With r2SCAN, we obtain for Eu3STe2 (space group P-3m1) an incompressibility of 40 GPa.
With r²SCAN+rVV10, we obtain for Bi2Sr2Te5 (space group P-3m1) (remark: without LO-TO splitting) a maximum zone-center phonon frequency (no LO-TO splitting) of 139 cm⁻¹.
With PBEsol, we obtain for gallium-I (-1% (100) biaxial strain) (remark: doubtful: the k-mesh, or the interpolation on it, may be too coarse; without LO-TO splitting) a maximum zone-center phonon frequency (no LO-TO splitting) of 242 cm⁻¹. Experimentally, unstrained Ga (Cmce) has a highest zone-centre phonon of 246 cm⁻¹ (Raman scattering).
Calculations on C2GePb3 (space group C2221) with PBEsol yield a cell volume per atom of 22.9 Å³ per atom.
Calculations on Cs2SiF6 (space group Fm-3m) (on the lattice of Tl2SiF6) with r2SCAN yield a static dielectric constant κ of 4.0.
Calculations on a nanosheet of ordered ZrS0.5Se1.5 with LDA yield a mean NN distance of 2.599 Å, a distance between the outermost atomic planes of 3.174 Å, a unit-cell parameter a of 7.352 Å and a mean bond length between the Zr site and its 6 nearest neighbours of 2.620 Å.
With PBEsol, we obtain for CaSr4 (space group R-3m) a formation energy of 0.01 eV per atom.
With PBE, we obtain for HgMg6Te7 (space group R3m) a formation energy of -0.77 eV per atom.